DFT results

- MgZn2-type BaMg2: r²SCAN volume per atom 33.9 Å³/atom [experiment: volume 34.04 Å³/atom (293 K, diffraction)]
- ordered Hf2Ta0.5Nb1.5O9 (P1, triclinic), no spin: r2SCAN+rVV10 mass density 9.15 g cm⁻³, crystal binding energy relative to isolated atoms 7.50 eV per atom
- K2RuN2 (I4/mmm, tetragonal): GGA-PBE largest atomic magnetic moment 0.39 Bohr magnetons, μ_0M_s 0.00 T, absolute spin polarisation at the Fermi level 0.0 %, FM stabilisation energy against the most favourable competing order -5 meV per magnetic atom
- La2CuTiO6 (P21/c, monoclinic): r²SCAN largest atomic magnetic moment 0.54 Bohr magnetons, μ_0M_s 0.00 T, FM stabilisation energy against the most favourable competing order -109.9 meV per magnetic atom
- Be4CrO5 (P42/mmc, tetragonal): r2SCAN+U magnetic moment 0.00 μ_B/atom
- ZrW2 (Fd-3m, cubic): GGA-PBE E_f -0.14 eV per atom
- Li3OsO4 (Fdd2, orthorhombic): a study of an altermagnet's splitting in HSE06 (with r2SCAN's k-mesh correction) average altermagnetic spin splitting (HSE06) 0.113 eV
- Ba2LuTaO6 (Fm-3m, cubic), gap: G0W0: the Bethe-Salpeter equation (on r2SCAN's bands) Eb^BSE (lowest singlet exciton) 0.640 eV, energy spacing from the lowest singlet exciton (S1) to the first nondark one 122 meV, singlet–triplet energy gap ΔEST 135.3 meV
- MnCo2H3 (Immm, orthorhombic): r²SCAN mass density 7.12 g cm⁻³, crystal binding energy relative to isolated atoms 3.24 eV per atom, total density of states (TDOS) at EF 0.371 per eV per atom
- WTcCl6 (C2/m, monoclinic): r2SCAN+U+rVV10 volume per atom 23.5 Å³/atom
- TiCrC2 (P63/mmc, hexagonal): r²SCAN mass density 5.68 g cm⁻³, crystal binding energy relative to isolated atoms 6.28 eV per atom, total density of states (TDOS) at EF 0.08 per eV per atom
- Cs2Te (P63/mmc, hexagonal): HSE calculated band-gap energy 2.57 eV [experiment: Cs2Te (Pnma): band gap 3.3 eV]
- Th6Tl2C (Fm-3m, cubic): r2SCAN+rVV10 mass density 12.10 g cm⁻³, crystal binding energy relative to isolated atoms 5.77 eV per atom, total density of states (TDOS) at EF 0.985 per eV per atom
- Ca2AlCl7 (C2): HSE calculated Eg (direct) 6.37 eV
- Sr2ScGaO5 (Ima2): r²SCAN magnetic moment 0.00 μ_B/atom
- Cs5Cd2Tl11 (Cm, monoclinic): r2SCAN+rVV10 volume per atom 38.0 Å³/atom
- Sc2Ni3Sn2 (P-4m2, tetragonal): GGA-PBE mass density 6.96 g cm⁻³, decomposition energy ΔEd (compound minus competing phases) 1 meV/atom, crystal binding energy relative to isolated atoms 4.71 eV per atom, total density of states (TDOS) at EF 0.61 per eV per atom
- Pb(OH)I (P3m1, trigonal): r2SCAN+rVV10 E_f -0.99 eV per atom
- CuBeI3 (C2221, orthorhombic): r2SCAN+rVV10 mass density 5.08 g cm⁻³, crystal binding energy relative to isolated atoms 2.93 eV per atom
- TlInI2 (Amm2, orthorhombic): HSE calculated Eg (direct) 1.97 eV
- ScCu4Be (P63mc): r²SCAN K0 134 GPa
- Li3BeF5 (Pmn21, orthorhombic): r²SCAN volume per atom 9.3 Å³/atom
- Eu2BiO4Cl (P4mm, tetragonal): the Hubbard-I limit (on PBEsol, with multiplets scaled to measurement) energy to transfer an electron from the filled bands into the 4f shell 3.2 eV, valency of the lanthanide ion within Hubbard-I 3
- MnH2F3(HF2) (C2, monoclinic): r2SCAN+U+rVV10 largest atomic magnetic moment 4.13 Bohr magnetons, μ_0M_s 0.00 T, FM stabilisation energy against the most favourable competing order -11 meV per magnetic atom
- RhIr3Ge2Si2 (Pm): r²SCAN volume per atom 14.8 Å³/atom
- NaOH (R3m, rhombohedral): r2SCAN+D3 magnetic moment 0.00 μ_B/atom
- cubic perovskite CsPbBr3: r2SCAN with spin-orbit coupling bandgap computed using r2SCAN with SOC 0.64 eV
- TlCu2Br3 (Cc): r2SCAN+rVV10 K0 30 GPa
- LaBiCu2S4 (P21, monoclinic): r²SCAN mass density 6.01 g cm⁻³, crystal binding energy relative to isolated atoms 4.23 eV per atom
- KCu3O2 (R3m, rhombohedral): r²SCAN calculated band-gap energy 1.48 eV
- Na2Li3AuS3 (Cccm, orthorhombic): r²SCAN mass density 3.53 g cm⁻³, decomposition energy ΔEd (compound minus competing phases) 41 meV/atom, crystal binding energy relative to isolated atoms 3.33 eV per atom
- RhPdPtSi (C2/m), no spin: r²SCAN E_f -0.53 eV per atom